Q: What does SevenNet-l3i5 (machine-learned potential) give for ordered Ga0.5In1.5O3 (space group R3, #146)?
A: The atomic volume is 12 Å3/atom.

Task: estimate the PBEsol result for C2GePb3 (space group P3m1, #156) (pressurized to 2 GPa).
Answer: atomic volume 22 Å3/atom

Q: What does LDA give for CaLaAlO4 (calcium lanthanum aluminum oxide) (space group I4mm, #107)?
A: The atomic volume is 12 Å3/atom.

Task: estimate the PET-OMAD-S (machine-learned potential) result for InGa4AlP6 (space group Cm) (+1.5% biaxial strain in the (100) plane).
Answer: atomic volume 21 Å3/atom

Task: estimate the PET-OMat-S (machine-learned potential) result for CN2Zr3 (space group P-3m1, #164) (under biaxial strain of -0.75% in the (11-20) plane).
Answer: atomic volume 12 Å3/atom

Task: estimate the r2SCAN result for rock-salt SrTe (space group Fm-3m, #225).
Answer: atomic volume 38 Å3/atom

Q: What does PET-MAD-S 1.6+D3(BJ) (machine-learned potential) give for Ga4SSe2Te (space group R3m, #160)?
A: The atomic volume is 25 Å3/atom.

Q: What does bond-order (force field) give for ordered CdSe0.4Te0.6 (space group I-4m2, #119) (pressurized to 2 GPa)?
A: The atomic volume is 30 Å3/atom.

Q: What does PBE give for rock-salt AgCl (under biaxial strain of +3% in the (110) plane)?
A: The atomic volume is 22 Å3/atom.
As measured, unstrained AgCl (Fm-3m) has a volume of 21.33 Å³/atom (diffraction).

Q: What does PBEsol give for Ba2ScNbO6 (barium scandium niobium oxide) (space group P4/mmm, #123)?
A: The atomic volume is 14 Å3/atom.

Task: estimate the PBEsol result for 2H-Ag (under biaxial strain of -1.2% in the (10-10) plane).
Answer: atomic volume 17 Å3/atom
Experiment gives unstrained Ag (P63/mmc) a volume of 17.81 Å³/atom (diffraction).

Q: What does WC give for Sc3TiO6 (scandium titanium oxide) (space group P-62m, #189)?
A: The atomic volume is 14 Å3/atom.

Q: What does PBE give for intermetallic LaNi3In2 (space group P-62m, #189)?
A: The atomic volume is 18 Å3/atom.

Task: estimate the r²SCAN+D3(BJ) result for LiCuBr2 (lithium copper bromide) (space group P-4m2, #115) (under biaxial strain of -1.5% in the (001) plane).
Answer: atomic volume 22 Å3/atom

Task: estimate the PBE result for cubic perovskite CsF3Hg (under biaxial strain of +2% in the (001) plane).
Answer: atomic volume 21 Å3/atom
In experiments on unstrained CsF3Hg (Pm-3m), the volume is 19.09 Å³/atom (diffraction).

Q: What does GFN1-xTB (tight binding) give for TiV2WN4 (space group Pmm2) (-0.8% biaxial strain in the (001) plane)?
A: The atomic volume is 8 Å3/atom.

Q: What does PBE give for intermetallic TiWCoAl (space group Pmmm, #47)?
A: The atomic volume is 14 Å3/atom.

Q: What does PBEsol give for C6PbSi5 (space group P31m, #157)?
A: The atomic volume is 11 Å3/atom.

Q: What does r²SCAN+rVV10 give for BrClN2Th2 (space group P21/m, #11)?
A: The atomic volume is 20 Å3/atom.

Task: estimate the PBEsol result for PbSiS4 (space group I-4) (at 1.5 GPa).
Answer: atomic volume 23 Å3/atom

Q: What does PET-OMat-S (machine-learned potential) give for TaSi4C5 (space group R3m)?
A: The atomic volume is 11 Å3/atom.

Task: estimate the revPBE+D3 result for wurtzite AlAs (space group P63mc).
Answer: atomic volume 23 Å3/atom
In the lab, AlAs (F-43m) shows a volume of 22.67 Å³/atom (diffraction).

Task: estimate the PET-MAD-S 1.6 (machine-learned potential) result for ReO3-type O3W (uniaxial strain ε = +3% along [111]).
Answer: atomic volume 14 Å3/atom
Experiment gives unstrained O3W (P21/c) a volume of 13.22 Å³/atom (diffraction).

Q: What does MACE-MPA-0+D3(BJ) (machine-learned potential) give for Y3NbO7 (yttrium niobium oxide) (space group Cmmm, #65)?
A: The atomic volume is 14 Å3/atom.

Q: What does PBE give for O2Si (space group C2221, #20) (under biaxial strain of +1% in the (001) plane)?
A: The atomic volume is 16 Å3/atom.
When unstrained O2Si (C2221) is measured, the volume is 15.08 Å³/atom (diffraction).

Task: estimate the MACE-MPA-0 (machine-learned potential) result for GeO6Si2 (space group C2, #5) (uniaxial strain ε = +2.4% along [001]).
Answer: atomic volume 14 Å3/atom

Task: estimate the r2SCAN result for intermetallic TaRuIrCo (space group Pmmm, #47) (uniaxial strain ε = -0.8% along [100]).
Answer: atomic volume 14 Å3/atom

Q: What does PET-MAD-S 1.6 (machine-learned potential) give for CGeSiSn (space group Cm, #8)?
A: The atomic volume is 18 Å3/atom.

Q: What does revPBE give for C15 TaV2?
A: The atomic volume is 15 Å3/atom.
Measurements on it find a volume of 15.29 Å³/atom (diffraction).

Task: estimate the PBEsol result for intermetallic MnFePdNi5 (space group P4/mmm, #123).
Answer: atomic volume 11 Å3/atom

Task: estimate the MEAM (force field) result for hcp Pd (space group P63/mmc, #194).
Answer: atomic volume 15 Å3/atom
As measured, Pd (Fm-3m) has a volume of 14.75 Å³/atom (diffraction).

Q: What does rev-vdW-DF2 give for C4Ge2Si3Sn3 (space group P3m1, #156) (uniaxial strain ε = -0.5% along [1-100])?
A: The atomic volume is 17 Å3/atom.